Within SevenNet-0 (machine-learned potential), trigonal Li<sub>13</sub>Sn<sub>5</sub> (P-3m1, No. 164) (external pressure of 3 GPa) is found to have a mean atomic volume of 16.7 Å³/atom. Experiment gives Li13Sn5 (P-3m1) at ambient pressure a volume of 18.20 Å³/atom (diffraction). trigonal Ga<sub>2</sub>NP (P3m1, No. 156) was studied in DFT (PBE), where its mean atomic volume equals 16.1 Å³/atom. Within PBE+D3, monoclinic BiSbTe<sub>3</sub> (Cm, No. 8) is found to have a mean atomic volume of 33.9 Å³/atom. monoclinic ZrTi<sub>5</sub>N<sub>6</sub> (C2/m, No. 12) (under biaxial strain of -1% in the (001) plane) was studied in SevenNet-l3i5 (machine-learned potential), where its mean atomic volume equals 9.9 Å³/atom.